Calculated properties

HSE06 hybrid DFT gives YCu2 in Imma a cell volume per atom of 18.2 Å³/atom. In experiments on it, the volume is 18.07 Å³/atom (diffraction).
an optimally tuned hybrid predicts that SmScO3 in Pnma (on the r2SCAN structure) (remark: 4f levels left out) has a calculated energy gap of 6.92 eV. In experiments on SmScO3 (Pnma), the band gap is 5.55 eV (film, ellipsometry).
PBE0 predicts that kalininite (zinc thiochromite) has a formation energy per atom of -1.08 eV/atom.
G0W0 from HSE06 predicts that Hg3AsS4Cl in P63mc (r2SCAN-optimized structure) has a calculated Eg^dir of 3.30 eV.
PBE+D3, Reuss's bound, as under hydrostatic pressure predicts that chromium(III) oxide chloride in Pmmn has a bulk modulus K of 25 GPa. Experiment gives it a bulk modulus of 29 GPa (orthorhombic FeOCl-type layered ambient phase, single crystal, single-crystal x-ray diffraction in diamond anvil cell).
MS2 gives cubic silicon diarsenide a cell volume per atom of 17.7 Å³/atom. Experimentally, SiAs2 (Pa-3) has a volume of 18.21 Å³/atom (diffraction).
DFT (PBE) predicts that Ba4Ru3O10 in Cmce has a bulk modulus K of 98 GPa. As measured, Ba4Ru3O10 (Cmce) has a bulk modulus of 113.3 GPa (X-ray diffraction to 5.4 GPa).
optB88-vdW gives MnWO4 in P2/c a C33 of 266 GPa, a C44 of 67.5 GPa and a C66 of 41.9 GPa.
LAK gives germanium (remark: without LO-TO splitting) a highest phonon wavenumber at q = 0 (without LO–TO splitting) of 298 cm⁻¹. When it is measured, the highest zone-centre phonon is 300.7 cm⁻¹ (diamond, single crystal, 298 K, Raman scattering).
BLYP predicts that beta-gallium monosulfide in P63/mmc (remark: it relaxed far from the starting structure) has a formation energy per atom of -0.69 eV/atom. Experimentally, it has a formation enthalpy of -209.2 kJ/mol (298.15 K).
vdW-DF3-opt2 predicts that BaPd(IO3)4 in P1 has a formation energy per atom of -0.82 eV/atom.
rVV10 gives TlCl in Pm-3m a C33 of 48.6 GPa, a C44 of 10.3 GPa and a C66 of 10.3 GPa. Experiment gives it a C44 of 7.84 GPa (cubic, single crystal, 298 K).
r2SCAN0 predicts that pyrochlore lanthanum zirconium oxide has a bulk modulus K of 179 GPa. Measurements on it find a bulk modulus of 168 GPa (powder, synchrotron XRD in a diamond anvil cell).
DFT (PBEsol) predicts that Li2In2SiSe6 in Cc has a cell length a of 12.614 angstrom, a unit cell dimension b of 7.359 angstrom, a unit-cell edge length c of 12.552 angstrom and a unit cell parameter beta of 110.13 °. When it is measured, a = 12.621, b = 7.379, c = 12.58 Å (single crystal, 296 K, single-crystal diffraction, on the paper's own axes).
r2SCAN meta-GGA gives gamma-Ge3N4 in Fd-3m a G (polycrystalline average) of 182 GPa, an effective isotropic Young modulus Y of 438 GPa, a Poisson's ratio (polycrystalline average) of 0.205, a C11 of 404 GPa, a C12 of 169 GPa and a C13 of 169 GPa. In the lab, Ge3N4 (Fd-3m) shows a shear modulus of 141 GPa (γ, spinel, nanoindentation).
optB88-vdW gives ε-iron monosilicide a G (polycrystalline average) of 134 GPa, an effective isotropic Young modulus Y of 330 GPa, a Poisson's ratio (polycrystalline average) of 0.234, a C11 of 357 GPa, a C12 of 132 GPa and a C13 of 132 GPa. In the lab, it shows a shear modulus of 116.5 GPa (ultrasonic interferometry with synchrotron X-rays), a Young's modulus of 310 GPa, a C11 of 316.7 GPa (single crystal, 300 K) and a C12 of 113 GPa (single crystal, 300 K).
optB88-vdW gives C15 NbCr2 in Fd-3m a magnetization M of 0.00 μB per atom.
vdW-DF-cx predicts that Ni3Sn-type lanthanum trialuminide has a cell length a of 6.635 angstrom and a unit-cell edge length c of 4.598 angstrom. In experiments on it, a = 6.662, c = 4.609 Å (powder, X-ray diffraction).
r2SCAN+rVV10 with independent particles and HSE06's gap, where absorption reaches 1 per μm gives Li2In2GeSe6 in Cc (r2SCAN+rVV10 optimized structure) a calculated optical band gap of 2.73 eV. Experimentally, Li2In2GeSe6 (Cc) has a band gap of 2.3 eV.
B3LYP predicts that danburite (CaSi2B2O8) has an ε_inf of 2.60.
r2SCAN+U predicts that MgFe2O4 in Imma has a G (polycrystalline average) of 83.3 GPa, an effective isotropic Young modulus Y of 217 GPa and a Poisson's ratio (polycrystalline average) of 0.303. Experimentally, MgFe2O4 (alloy, Fd-3m) has a shear modulus of 80.1 GPa (ultrasonics at 300 MPa).
PBE+D3 predicts that CsCl-type TmCd in Pm-3m has a G (polycrystalline average) of 30.8 GPa, an effective isotropic Young modulus Y of 80.1 GPa, a Poisson's ratio (polycrystalline average) of 0.300, a C11 of 86.1 GPa, a C12 of 57.1 GPa and a C13 of 57.1 GPa.
RPBE gives Ni2Mo3O8 in P63mc (remark: in its own antiferromagnetic order) a magnetization M of 0.00 μB per atom.
PBE0 predicts that chalcopyrite CuAlSe2 in I-42d (on the r2SCAN structure) has a calculated energy gap of 2.93 eV. Experimentally, CuAlSe2 (I-42d) has a band gap of 2.6 eV.
BLYP predicts that Ba2BiFeS5 in Pnma (remark: in its own antiferromagnetic order) has a magnetization M of 0.00 μB per atom.
r2SCAN meta-GGA gives dicalcium cuprate in Immm (remark: in its own antiferromagnetic order) a magnetization M of 0.00 μB per atom.
HSE06+D3 predicts that normal spinel magnesium aluminum oxide (remark: of the electrons alone, at long wavelengths) has a refractive index (RI) of 1.69 and a Δn of 0.000. In experiments on it, the refractive index is 1.718 (spinel, at 589 nm).
MS2 gives cubic thorium oxide a G (polycrystalline average) of 95.4 GPa, an effective isotropic Young modulus Y of 248 GPa, a Poisson's ratio (polycrystalline average) of 0.298, a C11 of 375 GPa, a C12 of 118 GPa and a C13 of 118 GPa. Experimentally, it has a shear modulus of 94.2 GPa (thorianite, fluorite type), a Young's modulus of 249.1 GPa (zero porosity, derived from single-crystal data), a Poisson's ratio of 0.28 (cubic), a C11 of 367 GPa (cubic, single crystal, 298 K) and a C12 of 106 GPa (cubic, single crystal, 298 K).
r2SCAN0 predicts that rock-salt RbBr in Fm-3m (on the r2SCAN+rVV10 structure) has a calculated energy gap of 6.55 eV. When RbBr (Fm-3m) is measured, the band gap is 7.4 eV (rocksalt).
HSEsol gives wurtzite-stannite Cu2MgSiS4 a cell length a of 7.519 angstrom, a unit cell dimension b of 6.381 angstrom and a unit-cell edge length c of 6.139 angstrom. Measurements on Cu2MgSiS4 (Pmn21) find a = 7.563, b = 6.448, c = 6.179 Å (293 K, diffraction, on the paper's own axes).
r2SCAN meta-GGA predicts that delta-TiH2 in Fm-3m has a magnetization M of 0.08 μB per atom.
vdW-DF-cx predicts that Pb3O4 in P42/mbc has a calculated Eg^dir of 1.25 eV.